First-principles data

PBEsol run on Al3 Co1 Sc3 Sn2 (P-62m) finished: bulk modulus B0 = 92 GPa
PBEsol run on Co2Zn2Ga (P4/mbm) finished: bulk modulus B0 = 149 GPa
rVV10 run on Ge4 Se3 Te1 (R-3m) finished: bulk modulus B0 = 29 GPa [experiment: Ge4 Se3 Te1 (alloy, P63mc): bulk modulus = 20 GPa (synchrotron powder XRD in a diamond anvil cell)]
PET-OMat-S (machine-learned potential) run on C2 Hf1 S2 Sc3 (P3m1) finished: bulk modulus B0 = 134 GPa